Computed values

crystal & space group & theory & volume [Å³/atom] & experiment \\
\hline
tetragonal Fe$_{4}$CeB$_{4}$ & P4$_{2}$/n & r²SCAN & 10.6 & - \\
YPd2Ge2 & I4/mmm & r²SCAN & 18.2 & - \\
Ag$_2$TeS & P2$_1$/c, #14 & GGA-PBE & 25.1 & - \\
Y$_2$GeI$_2$ & P$\bar{3}$m1, #164 & r2SCAN+rVV10 & 32.6 & - \\
Sc$_7$Cl$_{10}$ & Cm, #8 & r²SCAN & 24.7 & Sc7Cl10 (C2/m): volume 23.71 Å³/atom (diffraction) \\
Mn$_2$Be$_{17}$ & P$\bar{6}$m2, #187 & r²SCAN & 8.4 & - \\
LaAuGa2 & Cmcm & r2SCAN+rVV10 & 21.8 & - \\
Ca$_2$ZnGe$_3$ & P6/mmm, #191 & r²SCAN & 22.1 & - \\